Formula & Symmetry & System & Method & Remark & Highest phonon wavenumber at q = 0 (without LO–TO splitting) [cm⁻¹] & measured \\
\hline
Hg2STe & P3m1 & on the lattice of Cd2STe & GGA-PBE & without LO-TO splitting & 227 & - \\
SiO2 & Fd-3m & - & GGA-PBEsol & without LO-TO splitting & 1184 & SiO2 (P42/mnm): highest zone-centre phonon 966.2 cm⁻¹ (Raman) \\
InSe & - & nanosheet, +1% biaxial strain in its plane & PET-OMat-S (machine-learned potential) & without LO-TO splitting & 212 & - \\
InGaS2 & - & sheet & PET-OMat-S (machine-learned potential) & without LO-TO splitting & 306 & - \\
AlBN₂ & R3m & at 10 GPa & GGA-PBEsol & without LO-TO splitting & 1055 & - \\
HgZnS₂ & P3m1 & -2.4% biaxial strain in the (0001) plane & PET-OMat-S+D3(BJ) (machine-learned potential) & without LO-TO splitting & 339 & - \\
Pb₃Ti₂SnO₉ & Cm & - & BLYP & without LO-TO splitting & 795 & - \\
HfZrN₂ & P3̄m1 & - & MACE-MPA-0 (machine-learned potential) & without LO-TO splitting & 417 & - \\
NaBi & P4/mmm & at 1.5 GPa & GGA-PBEsol & without LO-TO splitting & 179 & - \\
TiMoN2 & P-3m1 & - & DFT-LDA & without LO-TO splitting & 638 & - \\
Al2Ru & P-3m1 & on the lattice of Al2Cu & GGA-PBEsol & without LO-TO splitting & 371 & - \\
NaAgBrI & R3m & - & MACE-MPA-0 (machine-learned potential) & without LO-TO splitting & 134 & - \\
HfWAl & P-6m2 & - & r2SCAN meta-GGA & without LO-TO splitting & 237 & - \\
WC-type NbN & - & +2.25% biaxial strain in the (0001) plane & SevenNet-0 (machine-learned potential) & without LO-TO splitting & 551 & - \\
HfTaTi₂O₈ & Pmmm & - & PET-OMat-S (machine-learned potential) & without LO-TO splitting & 791 & - \\
Lu₂O₃ & R3m & - & r2SCAN meta-GGA & without LO-TO splitting & 605 & Lu2O3 (Ia-3): highest zone-centre phonon 612 cm⁻¹ (Raman) \\